Simulation summary

Experimentally, unstrained AsGa (F-43m) has a highest zone-centre phonon of 267.5 cm⁻¹ (zone-centre TO phonon). MACE-MPA-0 (machine-learned potential) predicts that cubic AsGa (-1.5% biaxial strain parallel to (110)) (remark: without LO-TO splitting) has a maximum zone-center phonon frequency (no LO-TO splitting) of 256 cm-1.
MACE-MPA-0+D3(BJ) (machine-learned potential) gives Cd₂HgMgS₄ (#8) (remark: without LO-TO splitting) a maximum zone-center phonon frequency (no LO-TO splitting) of 333 cm-1.
PBEsol gives O₉Pb₃SnTi₂ (#65) (remark: without LO-TO splitting) a maximum zone-center phonon frequency (no LO-TO splitting) of 773 cm-1.
PBE gives SrHgPCl (Pmm2) (remark: without LO-TO splitting) a maximum zone-center phonon frequency (no LO-TO splitting) of 340 cm-1.
Experiment gives unstrained Li2O (antifluorite, Fm-3m) a highest zone-centre phonon of 520 cm⁻¹ (powder, Raman spectroscopy). LAK predicts that antifluorite Li₂O ((111) in-plane biaxial strain of +2%, no out-of-plane cell relaxation) (remark: doubtful; without LO-TO splitting) has a maximum zone-center phonon frequency (no LO-TO splitting) of 473 cm-1.
PET-OMat-S (machine-learned potential) gives Fe4CoMn (Pm) (remark: without LO-TO splitting) a maximum zone-center phonon frequency (no LO-TO splitting) of 307 cm-1.
When unstrained Sb2SeTe2 (rhombohedral tetradymite-type, R-3m) is measured, the highest zone-centre phonon is 168 cm⁻¹ (300 K, polarised micro-Raman). LDA predicts that tetradymite-type Sb₂SeTe₂ (+0.75% biaxial strain parallel to (0001)) (remark: without LO-TO splitting) has a maximum zone-center phonon frequency (no LO-TO splitting) of 181 cm-1.
r²SCAN predicts that SrCaO2 (R-3m) (remark: without LO-TO splitting) has a maximum zone-center phonon frequency (no LO-TO splitting) of 457 cm-1.
PBE predicts that Cs₂O (#166) (+3% uniaxial deformation along [1-100]) (remark: without LO-TO splitting) has a maximum zone-center phonon frequency (no LO-TO splitting) of 266 cm-1.
PET-OMat-S (machine-learned potential) predicts that Mn₂NNi₂ (#65) (remark: without LO-TO splitting) has a maximum zone-center phonon frequency (no LO-TO splitting) of 510 cm-1.
PET-MAD-S 1.6 (machine-learned potential) predicts that BGaPSb (#156) (+0.8% biaxial strain parallel to (10-10)) (remark: without LO-TO splitting) has a maximum zone-center phonon frequency (no LO-TO splitting) of 661 cm-1.
LDA gives GeSi₅ (#119) (remark: without LO-TO splitting) a maximum zone-center phonon frequency (no LO-TO splitting) of 506 cm-1.